Calculated properties

Within WC, SnGeSi4N8 in No. 160 is found to have a computed min. direct gap of 2.131 eV.

GaAlP2 in No. 8 was studied in PBEsol+D3 (remark: doubtful), where its electron effective mass m* equals 0.34 m_0.

Within DFT (PBEsol), Na3BN2 in No. 14 is found to have an electron effective mass m* of 0.45 m_0.

RhAl4 in R-3m was studied in DFT (PBE), where its computed band gap equals 0.00 eV.

Within MACE-MPA-0 (machine-learned potential), Ge7Si in No. 8 is found to have a formation energy from the elements of 0.00 eV atom⁻¹.

Within DFT (PBEsol), lanthanum ferrite in No. 167 (ferromagnetically ordered) is found to have a computed band gap of 0.00 eV.

Within r2SCAN+rVV10, Pt3PdSi4 in No. 6 is found to have a D(E) averaged from about 0.2 eV below to about 0.2 eV above EF of 0.217 states/eV per atom.

Zn2VAsO7 in C2/m (C2/m order with 0% unlike pairs) was studied in DFT (r2SCAN) (remark: doubtful: it includes the strain energy of another functional's geometry), where its formation energy from the elements equals -1.87 eV atom⁻¹.

Experimentally, unstrained Si3N4 (P63/m) has a density of 3.2 g/cm³ (ceramic, hot-pressed, >95% Si3N4). Experimentally, unstrained Si3N4 (β (hP14), P63/m) has a = 7.608, c = 2.911 Å. Within DFT (PBE), beta-silicon nitride (+3% strain applied along the [11-20] axis) is found to have a lattice parameter c of 2.918 angstrom, a density of 3.085 g/cc, an average nearest-neighbor distance of 1.750 angstrom, a distance from silicon to the closest atom in its first coordination shell of 1.745 angstrom, a maximum distance from Si to its first-shell neighbors of 1.767 angstrom and a mean strain normal to the load axis of -0.788 %.

Experiment gives TiCo (Pm-3m) a bulk modulus of 154 GPa. TiCo in No. 221 was studied in DFT (PBEsol), where its K0 equals 177 GPa.

Within DFT (PBEsol), HfZrO4 in P-4m2 (+1.5% biaxial strain in the (100) plane) is found to have a mean atomic volume of 11.2 Å^3/atom.

Sr2ZrSnO6 in No. 25 was studied in rigid-ion Morse (force field) (remark: doubtful), where its lowest zone-centre optic mode frequency (negative when imaginary) equals 81.05 cm^-1.

In4SbAs3 in No. 156 ((0001) in-plane biaxial strain of -1.6%) was studied in SevenNet-l3i5 (machine-learned potential), where its strain energy Es equals 4.122 meV atom⁻¹ and its mean in-plane stress σ∥ (positive = tensile) equals -1.346 GPa.

Within DFT (r2SCAN), Cu2ZnSnO4 in No. 164 (remark: doubtful: it includes the strain energy of another functional's geometry) is found to have a formation energy from the elements of -0.98 eV atom⁻¹.

Within DFT (PBE), Mn2PBr in No. 8 is found to have a ⟨dNN⟩ (Br site, 3-fold coordination) of 2.645 angstrom.

Within DFT (PBE), ZnSiSb2 in No. 156 (+2.4% strain applied along the [0001] axis) is found to have a D(E) averaged from about 0.2 eV below to about 0.2 eV above EF of 0.315 states/eV per atom, a strain energy Es of 4.150 meV atom⁻¹ and a stress along the uniaxial loading direction (positive for tension) of 1.938 GPa.